crystal & space group & system & method & remark & result & measured \\
\hline
Ca2TiGeO6 & R3 & - & MACE-MPA-0 (machine-learned potential) & - & K0 135 GPa & - \\
GeSi2N4 & P21/m & -3% biaxial strain in the (001) plane & HSE06@PBE & - & calculated direct band gap 5.444 eV & - \\
Si & Ia3̄ & -1% biaxial strain in the (001) plane & PET-OMAD-S (machine-learned potential) & - & elastic strain energy 1.794 meV atom⁻¹; ⟨σ∥⟩ (tension positive) -1.641 GPa & - \\
Au₂CoCu & C2/m & +2% biaxial strain in the (100) plane, other dimensions held & DFT-PBEsol & - & average nearest-neighbor distance 2.676 angstrom; shortest center-to-vertex distance in the Cu coordination polyhedron 2.675 angstrom; d_max from Cu to its first coordination shell 2.862 angstrom & - \\
ordered TiSn₀.₅Ge₀.₅O₄ & Cmm2 & - & MACE-MPA-0 (machine-learned potential) & - & K0 190 GPa & - \\
InFe3O6 & R3 & +2% biaxial strain in the (0001) plane & SevenNet-l3i5 (machine-learned potential) & - & elastic strain energy 8.739 meV atom⁻¹; ⟨σ∥⟩ (tension positive) 6.200 GPa & - \\
N₃RuZr₂ & P3̄m1 & - & DFT-PBE & - & formation energy per atom -1.0 eV atom⁻¹ & - \\
GaTe & - & sheet, +6% uniaxial strain in its plane, at right angles to a shortest lattice vector, other dimensions held & DFT-PBE & - & mh* (harmonic average over directions) 1.286 m_e; elastic strain energy 20.47 meV atom⁻¹; in-plane uniaxial stress (+ tensile, − compressive) 2.863 N/m & - \\
PbSSeSn & Pm & - & rev-vdW-DF2 & - & shortest center-to-vertex distance in the Pb coordination polyhedron 2.807 angstrom; d_max from Pb to its first coordination shell 3.660 angstrom & - \\
NbP₂V & Imm2 & -1.5% biaxial strain in the (001) plane & revTPSS & - & average Fermi velocity 2.717 10⁵ m/s & - \\
O₆SeW & P4mm & - & PET-OMAD-S (machine-learned potential) & - & elastic stiffness coefficient c44 41.05 GPa; ν (Hill average) 0.228; speed of sound (longitudinal, polycrystalline) 5.789 km/s; vt (polycrystal) 3.437 km/s; θD from elastic constants 481.7 K & - \\
CdO & P4/nmm & on the lattice of SnO & DFT (LDA) & without LO-TO splitting & maximum zone-center phonon frequency (no LO-TO splitting) 574 cm⁻¹ & unstrained CdO (rocksalt, Fm-3m): highest zone-centre phonon = 262 cm⁻¹ (infrared measurements) \\